DFT results

We ran SevenNet-0 (machine-learned potential) on PdFe (space group P-6m2) and found that its elastic tensor component C44 is 44.77 GPa, its νH is 0.337, its longitudinal sound velocity vl (polycrystalline) is 4.400 km/s, its S-wave velocity of the polycrystalline material is 2.183 km/s and its ΘD (elastic) is 302.4 K.
We ran PET-OMAD-S (machine-learned potential) on CNNbTa (space group P3m1, #156) and found that its elastic tensor component C44 is 45.82 GPa.
We ran PET-OMat-S (machine-learned potential) on AlGaInP3 (space group P3m1, #156) and found that its elastic tensor component C44 is 35.46 GPa.
We ran PET-MAD-S 1.6 (machine-learned potential) on AsGaInSb (space group P3m1, #156) and found that its elastic tensor component C44 is 23.24 GPa, its νH is 0.269, its empirically estimated Vickers hardness is 4.294 GPa, its longitudinal sound velocity vl (polycrystalline) is 4.038 km/s, its S-wave velocity of the polycrystalline material is 2.270 km/s and its ΘD (elastic) is 245.7 K.
We ran DFT (PBEsol) on GePbSeTe (space group P4/mmm, #123) and found that its elastic tensor component C44 is 19.04 GPa, its νH is 0.236, its longitudinal sound velocity vl (polycrystalline) is 3.637 km/s, its S-wave velocity of the polycrystalline material is 2.138 km/s and its ΘD (elastic) is 230.1 K.
We ran DFT (PBEsol) on face-centered cubic copper and found that its elastic tensor component C44 is 91.62 GPa, its νH is 0.340, its longitudinal sound velocity vl (polycrystalline) is 5.109 km/s, its S-wave velocity of the polycrystalline material is 2.513 km/s and its ΘD (elastic) is 373.5 K. Measurements on Cu (Fm-3m) find a C44 of 75.1 GPa (A1, single crystal, 298 K, adiabatic), a Poisson's ratio of 0.34 (fcc, 298 K), a longitudinal speed of sound of 4.76 km/s (polycrystal, 295 K), a transverse speed of sound of 2325 m/s (fcc) and a Debye temperature of 315 K (3-layer polytype, calorimetric, fitted where Cm = half of 3R).
We ran GFN1-xTB (tight binding) on As3Ga7P4 (space group R3m, #160) and found that its elastic tensor component C44 is 31.37 GPa, its νH is 0.266, its empirically estimated Vickers hardness is 5.304 GPa, its longitudinal sound velocity vl (polycrystalline) is 5.063 km/s, its S-wave velocity of the polycrystalline material is 2.857 km/s and its ΘD (elastic) is 332.4 K.
When Al3As2Sb (space group I-4m2, #119) is calculated with PET-MAD-S 1.6 (machine-learned potential), the elastic tensor component C44 is 46.76 GPa, the νH is 0.259, the empirically estimated Vickers hardness is 5.310 GPa, the longitudinal sound velocity vl (polycrystalline) is 5.268 km/s, the S-wave velocity of the polycrystalline material is 3.003 km/s and the ΘD (elastic) is 339.7 K.
We ran PET-OMat-S (machine-learned potential) on C7HfTa4W2 (space group R3m, #160) and found that its elastic tensor component C44 is 221.3 GPa, its νH is 0.252, its longitudinal sound velocity vl (polycrystalline) is 6.220 km/s, its S-wave velocity of the polycrystalline material is 3.581 km/s and its ΘD (elastic) is 529.6 K.
We ran SevenNet-l3i5+D3(BJ) (machine-learned potential) on GaN5Sc4 (space group R-3m, #166) and found that its elastic tensor component C44 is 101.1 GPa, its νH is 0.271, its longitudinal sound velocity vl (polycrystalline) is 8.581 km/s, its S-wave velocity of the polycrystalline material is 4.812 km/s and its ΘD (elastic) is 719.4 K.
When Ga2Sb3Tl (space group I-4m2, #119) is calculated with PET-OMat-S (machine-learned potential), the elastic tensor component C44 is 27.47 GPa.
When Co4FeNi (space group P3m1, #156) is calculated with SevenNet-0 (machine-learned potential), the elastic tensor component C44 is 55.07 GPa, the νH is 0.296, the longitudinal sound velocity vl (polycrystalline) is 4.885 km/s, the S-wave velocity of the polycrystalline material is 2.628 km/s and the ΘD (elastic) is 394.2 K.
We ran PET-OMAD-S (machine-learned potential) on AlBiIn2P2 (space group P3m1, #156) and found that its elastic tensor component C44 is 12.14 GPa.
When MoS2Se2W (space group P-6m2, #187) is calculated with PET-OMAD-S+D3(BJ) (machine-learned potential), the elastic tensor component C44 is 28.10 GPa.
We ran PET-OMat-S (machine-learned potential) on BIn2OV4 (space group P-3m1, #164) (remark: doubtful: it relaxed to a cell whose proportions differ from the given one's by over 8%) and found that its elastic tensor component C44 is 54.56 GPa.
We ran MACE-MPA-0+D3(BJ) (machine-learned potential) on wurtzite indium arsenide (space group P63mc, #186) and found that its elastic tensor component C44 is 19.37 GPa, its νH is 0.331, its empirically estimated Vickers hardness is 3.326 GPa, its longitudinal sound velocity vl (polycrystalline) is 3.985 km/s, its S-wave velocity of the polycrystalline material is 2.005 km/s and its ΘD (elastic) is 218.5 K. In the lab, InAs (F-43m) shows a Poisson's ratio of 0.28 (polycrystal), a Knoop hardness of 3.8 GPa, a longitudinal speed of sound of 4.28 km/s and a transverse speed of sound of 2.35 km/s. In the lab, InAs (sphalerite, F-43m) shows a Debye temperature of 249 K.
We ran DFT (PBE) on K2TlIn (space group F-43m) and found that its elastic tensor component C44 is 6.03 GPa, its νH is 0.315, its longitudinal sound velocity vl (polycrystalline) is 2.122 km/s, its S-wave velocity of the polycrystalline material is 1.103 km/s and its ΘD (elastic) is 112.9 K.
We ran SevenNet-l3i5 (machine-learned potential) on AlInO3 (space group R3, #146) and found that its elastic tensor component C44 is 52.83 GPa, its νH is 0.278, its longitudinal sound velocity vl (polycrystalline) is 6.638 km/s, its S-wave velocity of the polycrystalline material is 3.683 km/s and its ΘD (elastic) is 539.8 K.
We ran PET-OMat-S (machine-learned potential) on MnO6SnSr2 (space group P4/mmm, #123) (remark: not the ground state) and found that its elastic tensor component C44 is 83.66 GPa.
We ran DFT (PBEsol) on Pb2SSe (space group P4/mmm, #123) and found that its elastic tensor component C44 is 17.25 GPa.
When fcc hafnium is calculated with r2SCAN meta-GGA, the elastic tensor component C44 is 71.52 GPa, the νH is 0.298, the longitudinal sound velocity vl (polycrystalline) is 3.581 km/s, the S-wave velocity of the polycrystalline material is 1.920 km/s and the ΘD (elastic) is 225.9 K. In the lab, Hf (P63/mmc) shows a Poisson's ratio of 0.29 (298 K) and a longitudinal speed of sound of 3671 m/s. In the lab, Hf (hcp, P63/mmc) shows a transverse speed of sound of 2000 m/s. In the lab, Hf (hex, P63/mmc) shows a Debye temperature of 252 K.
When CFe4Si3 (space group R3, #146) is calculated with MACE-MPA-0 (machine-learned potential), the elastic tensor component C44 is 72.48 GPa.
We ran MACE-MPA-0 (machine-learned potential) on GeMg4O8Si (space group P3m1, #156) and found that its elastic tensor component C44 is 65.25 GPa.
When Hg2STe (space group R3m, #160) is calculated with PET-OMAD-S (machine-learned potential), the elastic tensor component C44 is 9.60 GPa, the νH is 0.382, the longitudinal sound velocity vl (polycrystalline) is 2.820 km/s, the S-wave velocity of the polycrystalline material is 1.232 km/s and the ΘD (elastic) is 133.6 K.